Computed values

RbBe2CN3 (C2), temperature: 300; r²SCAN+rVV10; r2SCAN BTE 4ph share of heat-carrying phonon scattering at T = 300 K: 13 %; mean free path above which phonons carry half of the heat at 300 K (Boltzmann transport, r²SCAN): 22.5 nm
calcium amide (Ca(NH2)2) (I4_1/amd); DD-RSH-CAM; computed DD-RSH-CAM minimum direct gap minus fundamental gap: 0.18 eV
MgScS2 (P-3m1); DFT (r2SCAN); formation energy per atom: -1.80 eV/atom
NbCuGa (Cmcm); DFT (r2SCAN); net spin moment: 0.00 μB per atom
MoCrB8 (P2/m); DFT (PBE); mean atomic volume: 8.0 A^3/atom
CuCrP2S6 (Cc); DFT (PBE); largest local moment: 2.64 μB; saturation magnetization: 0.00 T; E(lowest non-FM order) − E(FM): 0.0 meV per magnetic atom
trigonal GST; r²SCAN+rVV10; mean atomic volume: 30.0 A^3/atom
half-Heusler NaMgP; DFT (r2SCAN); mean atomic volume: 21.1 A^3/atom
La2Pt (Pnma); DFT (r2SCAN); shear modulus: 15 GPa; E-modulus: 42 GPa
YMgSi (Pnma); DFT (r2SCAN); crystallographic density Dx: 3.63 g/cm3; decomposition energy (negative if stable): 64 meV per atom; atomization energy per atom: 4.09 eV/atom; density of states at the Fermi energy: 0.49 per eV per atom
Zr3O4S2 (I4/mmm); Slack's formula on r²SCAN's elastic constants; Slack-model lattice thermal conductivity κL at 300 K: 20.4 W m-1 K-1
spinel mercury chromite; hybrid DFT (HSE06); computed energy band gap: 2.44 eV
EuVO2N (P4/mmm); DFT (r2SCAN); largest local moment: 6.49 μB; saturation magnetization: 1.41 T; abs((N_↑ − N_↓)/(N_↑ + N_↓)) at EF: 80 %; E(lowest non-FM order) − E(FM): 10 meV per magnetic atom
TaFeAs (Pnma), compare: mixture; PBE against the same mixture; formation energy from competing phases (GGA-PBE): -27 meV per atom
Os5Ir7 (R-3), no spin; DFT (r2SCAN); mean atomic volume: 14.1 A^3/atom
YRe2 (Fd-3m); DFT (r2SCAN); incompressibility: 213 GPa
KLiV2O6 (C2/c); DFT (r2SCAN); stabilization energy due to electron self-trapping: 0.80 eV; depth of the electron polaron state below the conduction band minimum: 1.83 eV
La2MgNiO6 (R-3); PBE+U; computed energy band gap: 1.26 eV
Ti2OsIr (Fm-3m), no spin; DFT (r2SCAN); formation energy per atom: -0.83 eV/atom
TiNi6Al (Fm-3m); DFT (r2SCAN) (remark: the magnetic order is undecided); largest local moment: 0.16 μB; saturation magnetization: 0.09 T; abs((N_↑ − N_↓)/(N_↑ + N_↓)) at EF: 72 %; E(lowest non-FM order) − E(FM): 4 meV per magnetic atom
rubidium tetrafluoroaluminate (RbAlF4) (P4/mbm); DFT (r2SCAN); mean atomic volume: 13.7 A^3/atom [experimental value: volume 13.84 Å³/atom (diffraction)]
lutetium oxychloride (LuOCl) (P-3m1); r²SCAN+rVV10; mean atomic volume: 18.1 A^3/atom
Ti2Ta7O9 (C2/m); DFT (PBE); crystallographic density Dx: 11.24 g/cm3; decomposition energy (negative if stable): 45 meV per atom; atomization energy per atom: 7.42 eV/atom; density of states at the Fermi energy: 0.26 per eV per atom
AgZn2InTe4 (I-42m); hybrid DFT (HSE06); net spin moment: 0.00 μB per atom